| Compound | Space group | Case | Functional | Mean atomic volume [Å³ per atom] | experimental value |
|---|---|---|---|---|---|
| LiZnP | F-43m | +1.5% axial strain in the [110] direction | PET-MAD-S 1.6 (machine-learned potential) | 15.7 | unstrained LiZnP (F-43m): volume 16.08 Å³/atom (diffraction) |